crystal & symmetry & case & functional & remark & result & experiment \\
\hline
MnVBi2 & P-3m1 & (11-20) surface, 4.2 Å film & GGA-PBE & - & largest spin moment on one atom 3.748 μB & - \\
mercury sulfide (HgS) & P6_3mc, no. 186 & (10-10)-oriented surface, 7.4 Å thick film & r2SCAN+D3(BJ) & doubtful: it includes the strain energy of another functional's geometry & surface energy 0.37 J/m2 & - \\
iridium oxide (IrO2) & P4_2/mnm, no. 136 & (001)-oriented surface, 8.0 Å thick film & DFT-LDA & - & density of states within about 0.2 eV of the Fermi level 0.838 states/eV per atom & - \\
scandium tantalum lead germanide (ScTaPb2Ge2) & C2, no. 5 & - & GGA-PBE & - & density 10.28 g/cm³; mean distance to the nearest neighbour 2.857 Å; lattice constant a 5.657 Å; lattice constant b 9.403 Å; lattice constant c 5.508 Å; β of the conventional cell 119.9 ° & - \\
Ti2SiGe & C2/m, no. 12 & - & PET-OMat-S (machine-learned potential) & - & formation energy -0.50 eV/atom & - \\
Ga2SeS & P-6m2 & Sn substituting for Ga (next to 1 Ga and 3 Se), 1 in 16 & DFT-LDA & doubtful: it includes the strain energy of another functional's geometry & substitution energy 1.58 eV & - \\
B3 BeSe & - & chlorine dopant on a selenium site (ClSe), site fraction 1/27 & GGA-PBEsol & - & substitution energy 1.57 eV & - \\
bcc Fe(111) & - & 8.1 Å thick film & GGA-PBEsol & - & magnetic moment 2.44 μB/atom & - \\
AlBN2 & P-4m2, no. 115 & lead dopant on an aluminum site (PbAl), site fraction 1/8 & SevenNet-l3i5 (machine-learned potential) & - & substitution energy 7.74 eV & - \\
NiCuAl3 intermetallic & P3m1, no. 156 & (11-20)-oriented surface, 8.2 Å thick film & SevenNet-l3i5 (machine-learned potential) & - & surface energy 1.33 J/m2 & - \\
PbB2SnO6 & R-3 & neutral B vacancy, 40-atom cell & optB86b-vdW & - & net spin moment of the cell 1 μB; largest spin moment on one atom 0.154 μB & - \\
SnPtS3Se & P3m1, no. 156 & arsenic dopant on a selenium site (AsSe), ε_biaxial = -0.8%, strain plane (0001) in the ordered-cell basis, doping level 1/4 & HSE & - & theoretical gap between filled and empty levels 0.000 eV & - \\
hexagonal WSi2 & P6422 & (0001) surface, 11.1 Å film & GGA-PBE & - & work function 4.32 eV & WSi2 (I4/mmm): work function 4.62 eV \\
Ti2Pt2GeSi & R3m & (11-20) surface, 4.2 Å film & GGA-PBEsol & - & work function 4.23 eV & - \\
gallium phosphide (GaP) & - & - & GW (G0W0@PBE) & - & theoretical band gap 2.05 eV & band gap 2.34 eV (zinc blende, 10 K) \\
RbLuOS & R3m, no. 160 & neutral rubidium interstitial (Rb_i), 28-atom host supercell, chemical potentials taken from the elemental phases & GGA-PBE & - & formation energy 4.65 eV & - \\
SnSb2S2Te2 & R-3m, no. 166 & neutral tin-on-tellurium antisite defect (SnTe), periodic cell with 28 atoms & r²SCAN & - & mean outward shift of the defect site's first shell of neighbours -0.154 Å; largest shift of a host atom 0.513 Å & - \\
MnP-type PdSi(010) & Pnma, no. 62 & 3.5 Å thick film & GGA-PBEsol & - & surface energy 1.57 J/m2 & - \\
Fe3Sn intermetallic & P6_3/mmc, no. 194 & bismuth dopant on a tin site (BiSn), site fraction 1/6 & GGA-PBEsol & - & lattice constant a 5.406 Å; lattice constant c 4.255 Å; mean distance from the doped site to its 12 nearest neighbours 2.754 Å; change in volume per atom 2.119 % & - \\
BiSbTe3 & R3m, no. 160 & 2D sheet, 2 monolayers & HSE06@PBE & doubtful & electron affinity 4.24 eV & - \\
Ta2NbWAl12 intermetallic & Pmmm, no. 47 & neutral aluminum-site vacancy (VAl) (site 5 of 6), 32-atom host supercell, chemical potentials taken from the elemental phases & r²SCAN & doubtful: it includes the strain energy of another functional's geometry & formation energy 1.53 eV & - \\
chalcopyrite AgInSe2 & I-42d, no. 122 & - & GGA-PBE & - & lattice constant a 6.195 Å; lattice constant c 12.07 Å; density 5.458 g/cm³; mean distance to the nearest neighbour 2.653 Å; mean distance from Ag to its 4 nearest neighbours 2.673 Å & a = 6.102, c = 11.69 Å (chalcopyrite, 298 K), density 5.81 g/cm³ (chalcopyrite, X-ray) \\
SnGe2S3Se3 & P31m, no. 157 & 2D sheet, 2 monolayers & r2SCAN+rVV10 & - & cleavage energy 0.29 J/m2 & - \\
MAX-phase Ti2AlN & - & neutral titanium-site vacancy (VTi), periodic cell with 32 atoms & DFT-LDA & - & density of states within about 0.4 eV of the Fermi level 0.443 states/eV per atom & - \\
chalcopyrite AgGaS2 & I-42d & (110) surface, 5.9 Å film & DFT-LDA & - & ionization potential 6.20 eV & - \\
In3AlGa2Se6 & - & sheet & GGA-PBEsol & doubtful & electron affinity 4.38 eV & - \\
PdAu2 intermetallic & I4/mmm, no. 139 & - & r²SCAN & - & density of states within about 0.2 eV of the Fermi level 0.365 states/eV per atom; mean Fermi velocity 8.432 10⁵ m/s & - \\
Al2CS(11-20) & R3m, no. 160 & 5.2 Å thick film & GGA-PBEsol & - & electron affinity 4.44 eV & - \\
manganese cobalt fluoride (MnCoF4) & - & (100) slab, ~10 Å thick ({110} of the parent tetragonal lattice), outermost F replaced by H & PBE+U & - & largest spin moment on one atom 4.591 μB & - \\
Mg3H2Cl4 & I4/mmm & - & GGA-PBE & - & hole mass (harmonic mean over directions) 0.916 m_e & - \\
B2 RbI & - & - & GGA-PBE & - & theoretical band gap 3.59 eV & RbI (rocksalt, Fm-3m): band gap 6.1 eV \\
mercury zinc sulfide (HgZnS2) & P3m1, no. 156 & (11-20)-oriented surface, 5.9 Å thick film & DFT-LDA & - & ionization potential 5.97 eV & - \\